DFT results

NiCoO2 (C2/m) by DFT-PBEsol => mean distance from the Co site to its 6 nearest neighbours 2.069 Å
Al8P7As (Cm), -1% biaxial strain in the (010) plane by PET-OMAD-S (machine-learned potential) => volume 21.0 Å³ per atom
α-Ga2O3, +2% [0001] uniaxial strain, lateral dimensions fixed by DFT (LDA) => mean electron effective mass 0.21 electron masses [measured: Ga2O3 (alpha (corundum, rhombohedral), R-3c): electron mass 0.316 m_e (film, along c, infrared ellipsometry)]
ordered Cd0.5Mg0.5SnO3 (R3), (11-20) in-plane biaxial strain of +2.4% by MACE-MPA-0 (machine-learned potential) => volume 12.9 Å³ per atom
HgMgSe2 (P63mc) by DFT-PBEsol => elastic constant C33 76.49 GPa, elastic constant C44 11.48 GPa, Poisson's ratio (Hill average) 0.369, longitudinal speed of sound in a polycrystal 3.427 km/s, transverse speed of sound in a polycrystal 1.561 km/s, elastic Debye temperature 173.4 K
SnCdBr6, two-dimensional crystal by hybrid DFT (HSE06) => calculated smallest direct gap 3.091 eV
Al2V2CaO7 (C2/c) by PBE+U => volume 14.0 Å³ per atom
ordered Hf0.5Ti0.5O2 (I-4m2) by hybrid DFT (HSE06) => calculated smallest direct gap 3.984 eV
AlGaNiRu (P4mm), (001) in-plane biaxial strain of -3% by PET-OMAD-S (machine-learned potential) => energy relative to the unstrained cell 22.60 meV/atom, mean in-plane stress, positive in tension -9.592 GPa
CoMnB2 (Amm2) by SevenNet-l3i5 (machine-learned potential) => lowest optical phonon at the zone centre (negative if imaginary) 190.1 cm⁻¹
ordered Si0.5Sn0.5 (P3m1) by DFT (LDA) => volume 26.2 Å³ per atom
ordered Sc0.8Ga0.2N (R-3m), in the unit cell of Sc4InN5 by DFT-PBEsol => mean distance to the nearest neighbour 2.249 Å, mean distance from the Ga site to its 6 nearest neighbours 2.208 Å
Ti2B (Fd-3m), in the unit cell of Ti2C by LAK => density of states within about 0.4 eV of the Fermi level 0.758 states/eV per atom
ordered Zr0.5Ti0.5VCo2Si2 (Pm), (001) in-plane biaxial strain of -1% by DFT-PBE => volume 12.8 Å³ per atom
TaSbO5 (Cmcm) by optB86b-vdW+U => mean electron effective mass 0.47 electron masses
SnSiO4 (F222) by PBE+D3(BJ) (remark: doubtful) => hole mass (harmonic mean over directions) 2.174 m_e